Cd2SSe (space group P3m1), +1.5% uniaxial strain along [0001], other dimensions held | DFT (PBEsol) | lowest ω_opt(Γ) (< 0 if imaginary): 38.91 cm-1
WBaO3 (space group Pm-3m) | PET-OMat-S (machine-learned potential) | Voigt–Reuss–Hill shear modulus: 63.44 GPa | isotropic Young's modulus in the Voigt–Reuss–Hill (VRH) scheme: 166.2 GPa | elastic modulus C11: 239.4 GPa | elastic modulus C12: 98.70 GPa | elastic modulus C44: 59.21 GPa | Poisson's ratio νH in the Hill approximation: 0.310
Zn3Mg4O7 (space group R3m), under 4 GPa | DFT (PBE) | volume per atom: 10 Å^3/atom
Hg3CdSe4 (space group P-43m), (001)-plane biaxial strain: -1.5%, cell clamped out of plane | DFT (r2SCAN) | mean nearest-neighbour distance: 2.642 angstrom | shortest Se–X distance (X in the first shell): 2.635 angstrom | distance from selenium to the furthest atom in its first coordination sphere: 2.654 angstrom
hawleyite (CdS) | GW (G0W0@PBEsol) | computed Eg^dir: 1.823 eV [expt.: band gap 2.46 eV (zincblende, 300 K, direct)]
CoPd2Ni (space group P2/m) | DFT (PBEsol) | volume per atom: 13 Å^3/atom
SiTa (space group I-4m2) | PET-MAD-S 1.6 (machine-learned potential) | volume per atom: 17 Å^3/atom
perovskite KZnF3 (space group Pm-3m), -2% uniaxial strain along [001] | PBE+D3 | volume per atom: 14 Å^3/atom [expt.: unstrained KZnF3 (Pm-3m): volume 13.29 Å³/atom (diffraction)]
Ga2SeS (space group P3m1), +2% uniaxial strain along [11-20], other dimensions held | PBE+D3(BJ) | orientationally averaged effective hole mass (harmonic average): 0.278 m0 | total energy per atom referenced to zero strain: 2.458 meV per atom | σ (uniaxial, tension positive): 1.892 GPa
CuGeO2 (space group Cmc21), -3% biaxial strain in the (001) plane | PBE+D3 | DOS near EF (about ±0.2 eV): 0.328 states/eV per atom
ZrHfP2Cl2, 2D sheet | DFT (PBEsol) | computed Eg^dir: 1.965 eV
AlInN2 (space group P3m1) | PET-OMat-S (machine-learned potential) (remark: without LO-TO splitting) | highest phonon wavenumber at q = 0 (without LO–TO splitting): 694 cm-1